FeNiCr<sub>2</sub>O<sub>8</sub>, freestanding sheet by PBEsol => computed band gap 0.0 eV
hcp cobalt, (0001)-oriented surface, thickness t = 11.9 Å by PBEsol => mean nearest-neighbour (NN) spacing 2.397 Å, extent of the slab's atomic coordinates along the surface normal 9.833 Å, minimum interatomic distance 2.390 Å
LiF (Fm-3m), O substituting for F, 1 in 27 by PBEsol => computed largest energy gap near the Fermi level 7.486 eV, computed HOMO-LUMO gap 0.000 eV; vs lab value: undoped LiF (Fm-3m): optical gap 12.6 eV (lowest exciton)
Mg<sub>9</sub>Te<sub>8</sub>S (Cm), near configuration by HSE06@PBE => computed largest energy gap near the Fermi level 3.079 eV, computed HOMO-LUMO gap 3.079 eV
AlB5N6 (Cm), C substituting for N (site 2 of 6), 1 in 18 by r²SCAN+rVV10 => highest spin moment of any atom 0.271 μB
Ga<sub>2</sub>Al<sub>2</sub>NAsP<sub>2</sub> (Pm) by PBEsol (remark: doubtful: it includes the strain energy of another functional's geometry) => ΔH<sub>mix</sub> relative to Ga<sub>2</sub>Al<sub>2</sub>NP<sub>3</sub> (Pm) and Ga<sub>2</sub>Al<sub>2</sub>NAs<sub>3</sub> (Pm) 11.73 meV atom⁻¹
calcium carbide-I (I4/mmm) by PBEsol => computed minimum direct band gap 2.144 eV
cubic aluminum arsenide by PBE => Voigt–Reuss–Hill shear modulus 39.80 GPa, Hill-averaged Young's modulus 99.75 GPa, elastic modulus C<sub>11</sub> 103.9 GPa, elastic modulus C<sub>12</sub> 49.04 GPa, elastic modulus C<sub>44</sub> 51.11 GPa, largest normal-mode wavenumber at the simulation cell's Brillouin-zone center 375.5 cm⁻¹; vs lab value: shear modulus 42.4 GPa, Young's modulus 116 GPa, C11 119.9 GPa (zincblende), C12 57.2 GPa (zinc blende, 300 K), C44 57.2 GPa (zinc blende, 300 K)